{"compound": "ReBiO4", "space_group": "Cmcm", "method": "PBEsol", "atomic volume [Å3/atom]": 13.3, "observed": "volume 13.20 Å³/atom (diffraction)"}
{"compound": "Fe2CoNiB4", "space_group": "Pm", "method": "PBEsol", "atomic volume [Å3/atom]": 7.7}